Computed values

CuCo₃ intermetallic (space group P6̄m2, #187), +1.12% shear deformation between [11̄00] and [0001]
functional: GGA-PBE
near-Fermi-level density of states (DOS, window half-width ≈ 0.2 eV): 1.018 states/eV per atom
average band velocity magnitude at E_F: 2.778 10⁵ m/s
DOS spin polarization near E_F: -69.32 %
max. atomic spin moment m_s: 1.732 Bohr magnetons
strain energy per atom: 0.318 meV/atom

ReSSe (space group P-6m2)
functional: r²SCAN
near-Fermi-level density of states (DOS, window half-width ≈ 0.2 eV): 0.824 states/eV per atom

hexagonal FeGe (space group P6/mmm, #191)
functional: r²SCAN
near-Fermi-level density of states (DOS, window half-width ≈ 0.2 eV): 0.542 states/eV per atom
DOS spin polarization near E_F: -1.31 %
max. atomic spin moment m_s: 2.306 Bohr magnetons
experiment: ordered moment 1.5 μB (B35-type hexagonal kagome (CoSn type), single crystal, for Fe, neutron scattering)

NbCrMo intermetallic (space group P3m1, #156)
functional: GGA-PBE
near-Fermi-level density of states (DOS, window half-width ≈ 0.2 eV): 0.600 states/eV per atom
average band velocity magnitude at E_F: 6.412 10⁵ m/s

barium platinum oxide (BaPtO₂) (space group R3̄m, #166)
functional: GGA-PBEsol
near-Fermi-level density of states (DOS, window half-width ≈ 0.2 eV): 1.883 states/eV per atom
average band velocity magnitude at E_F: 1.266 10⁵ m/s

TaTiGe₂Si₂ (space group C2, #5)
functional: GGA-PBE
near-Fermi-level density of states (DOS, window half-width ≈ 0.2 eV): 0.301 states/eV per atom

Ni₃PtSiGe₃ (space group Pm, #6), (001) biaxial strain, ε_∥ = +1.6%, ε_⊥ = 0
functional: GGA-PBEsol
near-Fermi-level density of states (DOS, window half-width ≈ 0.2 eV): 0.317 states/eV per atom
strain energy per atom: 7.780 meV/atom
average in-plane stress (σ_xx + σ_yy)/2 (tensile > 0): 5.657 GPa

HfTiSe2Te2, sheet, +2.4% uniaxial strain in its plane, at right angles to a shortest lattice vector
functional: SCAN
near-Fermi-level density of states (DOS, window half-width ≈ 0.2 eV): 0.182 states/eV per atom

TiRu (space group Pm-3m), on the lattice of ZrRu
functional: GGA-PBE
near-Fermi-level density of states (DOS, window half-width ≈ 0.2 eV): 0.287 states/eV per atom
average band velocity magnitude at E_F: 5.663 10⁵ m/s
Voigt–Reuss–Hill shear modulus: 62.47 GPa
Young's modulus (Voigt–Reuss–Hill average): 151.6 GPa
C11: 222.7 GPa
C12: 20.75 GPa

Si₅C₃Ge₂ (space group R3m, #160), (0001)-plane biaxial strain: -0.5%
functional: GFN1-xTB (tight binding)
near-Fermi-level density of states (DOS, window half-width ≈ 0.2 eV): 0.197 states/eV per atom

NbSiC2 (space group P-4m2)
functional: GGA-PBE
near-Fermi-level density of states (DOS, window half-width ≈ 0.2 eV): 0.657 states/eV per atom
average band velocity magnitude at E_F: 3.355 10⁵ m/s
polarization-averaged intraband plasma energy: 4.485 eV
free-carrier plasma energy in the ab plane: 4.828 eV
Drude plasma frequency for light polarized along c: 3.706 eV
orientationally averaged ρλ figure of merit: 10.37 10⁻¹⁶ Ω m²

HfTiIr2Si4 (space group Pm), -2% uniaxial strain along [010]
functional: rVV10
near-Fermi-level density of states (DOS, window half-width ≈ 0.2 eV): 0.564 states/eV per atom
strain energy per atom: 2.281 meV/atom
tension-positive uniaxial stress: -2.367 GPa

cobalt niobium oxide (CoNbO₄) (space group Cmmm, #65)
functional: WC
near-Fermi-level density of states (DOS, window half-width ≈ 0.2 eV): 0.346 states/eV per atom

Hf4CN3 (space group I4/mmm), at 4 GPa
functional: LAK
near-Fermi-level density of states (DOS, window half-width ≈ 0.2 eV): 0.236 states/eV per atom

YSi2 (space group P6/mmm)
functional: GGA-PBE
near-Fermi-level density of states (DOS, window half-width ≈ 0.2 eV): 0.572 states/eV per atom
average band velocity magnitude at E_F: 7.170 10⁵ m/s

MnFeBi (space group P-62m)
functional: AM05
near-Fermi-level density of states (DOS, window half-width ≈ 0.2 eV): 0.974 states/eV per atom
DOS spin polarization near E_F: -53.80 %
max. atomic spin moment m_s: 3.570 Bohr magnetons